At the DFT-PBEsol level, AgBr [P6₃mc] (at 3 GPa) shows a cell volume per atom of 26.9 Å³ per atom. In the lab, AgBr (Fm-3m) at ambient pressure shows a volume of 24.07 Å³/atom (diffraction).

According to vdW-DF-cx, Ruddlesden–Popper Sr3Ti2O7 [I4/mmm] (+0.75% biaxial strain in the (100) plane) has a calculated energy gap of 1.94 eV. Experimentally, unstrained Sr3Ti2O7 (I4/mmm) has a band gap of 3.44 eV (powder, 295 K, diffuse reflectance).